## ordered In0.5Ga0.5Se (space group No. 187), Cl substitutional on Se (site 2 of 4), substitution level 1/24
r2SCAN+D3(BJ) results
remark: doubtful
substitution energy: 0.9 eV

## HfPo(11-20) slab (space group No. 194), slab thickness = 5.6 Å
WC results
surface energy: 0.9 J/m2

## ZrTi4N5 (space group I4/m), O substituting for N (next to 5 Ti and 1 Zr), 1 in 15
MACE-MPA-0 (machine-learned potential) results
substitution energy: -1.8 eV

## AgCuAl2S4 (space group I-42m), (100) surface, 5.3 Å film
r2SCAN+D3(BJ)-ATM results
surface energy: 1.3 J/m2

## RbCsHOCl (space group No. 8), neutral vacant H site, 30 atoms/cell
HSEsol results
computed gap between filled and empty levels: 3.266 eV
net spin moment of the cell: 1 μB
largest spin moment on one atom: 0.750 μB

## ZrTaCSn (space group No. 164)
DFT-r2SCAN results
density of states within about 0.4 eV of the Fermi level: 0.374 states/eV per atom

## ZrFe2 (space group I41/amd), under -1.5% of biaxial strain in the (001) plane
DFT (LDA) results
density of states within about 0.4 eV of the Fermi level: 0.903 states/eV per atom
spin polarisation near the Fermi level: -16.47 %
largest spin moment on one atom: 1.828 μB
expt.: ZrFe2 (Fd-3m): ordered moment 2.11 μB (for Fe, leaving out a diffuse negative magnetisation, at 4.2 K, by polarised neutron diffraction, on a single crystal)

## Fe2Nd2O3Se2 (space group No. 139)
PBEsol+U results
magnetic moment: 1.6 μB/atom